Computed values

ordered Ta0.5Nb0.5S2 (#8) by PBE+D3(BJ) -> formation enthalpy -1.17 eV per atom
PtSn4 (#68) by DFT-PBE -> formation enthalpy -0.27 eV per atom
Al2PAs (R3m), (11-20) surface, 9.9 Å film by HSEsol -> electron affinity χ 4.48 eV
RbBSe3 (010) (#14), 18.4 Å film by HSE06@PBE -> calculated band-gap energy 2.56 eV
zinc metal, slab model of the (10-10) surface, about 11 Å thick, with Pb for the outermost Zn by DFT-PBEsol -> WF 3.74 eV
KRbPd3Te4 (Fdd2) by WC -> directionally averaged hole effective mass (harmonic mean) 0.737 m_0
Y3NbO7 (#63) by DFT-PBEsol -> volumetric mass density 5.564 g/cm^3, mean NN distance 2.077 Å, cell length a 10.48 Å, unit-cell parameter b 7.233 Å, lattice constant c 7.424 Å, average bond length from Y to its 4 closest atoms 2.271 Å
WTeCrMoO12 (P4) by DFT-PBEsol -> calculated band-gap energy 0.20 eV
ordered Mg0.5Cd0.5O (#6) by DFT-r2SCAN -> average bond length from Cd to its 4 closest atoms 2.184 Å
GeAsSe (#52) by PBE+D3(BJ) -> volume 25.0 A^3/atom; vs measured: volume = 24.94 Å³/atom (diffraction)
RuNi, slab model of the (101) surface, about 8 Å thick ({111} on the underlying cubic axes) by DFT-r2SCAN -> near-Fermi-level density of states (DOS, window half-width ≈ 0.2 eV) 1.315 states/eV per atom
Ga3AsSb2 (100) (#119), 10.6 Å film by DFT-PBEsol -> mean NN distance 2.544 Å, film thickness (nucleus to nucleus) 9.109 Å, min. internuclear distance 2.425 Å
hexagonal tantalum diboride (11-20), 7.7 Å film by rSCAN -> WF 4.80 eV; vs measured: TaB2 (P6/mmm): work function = 4.06 eV (extrapolated to 0 K from linear high-temperature dependence)
Na2TaVO6 (R3) by DFT (LDA) -> formation enthalpy -2.75 eV per atom
ordered W0.25Mo0.75Se2 (#187), neutral W_Mo (site 1 of 2), 36-atom cell, from the pure elements by PBE+D3(BJ) -> defect formation enthalpy ΔHf 0.36 eV
HfTiNbN3 (I4mm), (110) surface, 6.6 Å film by DFT-PBEsol -> surface formation energy 1.58 J/m^2